DFT results

Crystal, Symmetry, Case, Method, Remark, Result, experiment
Ti2Co5NiAl4, I4/mmm, -, r2SCAN+rVV10, -, volume per atom 12 Å³/atom, -
PdGeS₂Se, C2/m, "+1.5% biaxial strain in the (010) plane, other dimensions held", revTPSS, -, theoretical smallest direct gap 1.436 eV, -
MgCd₂SnO₄, Imm2, at 20 GPa, r2SCAN, -, volume per atom 12 Å³/atom, -
Sr2GeO4, Ama2, -, HLE16, doubtful, hole conductivity effective mass (directional harmonic mean) 1.765 m₀, -
Na2LiSbS4, I-4, on the lattice of Na2LiSbSe4, PBEsol, doubtful, electron effective mass 0.41 m₀, -
germanium monosulfide, Amm2, -, LDA, -, D(E) averaged from about 0.2 eV below to about 0.2 eV above EF 0.074 states/eV per atom, -
TiPd₄Ge₃, I4/mmm, -, HSE06, -, theoretical electronic band gap 0.0 eV, -
perovskite-type CeRh₃B, -, -, SevenNet-l3i5 (machine-learned potential), -, volume per atom 15 Å³/atom, volume = 14.56 Å³/atom (diffraction)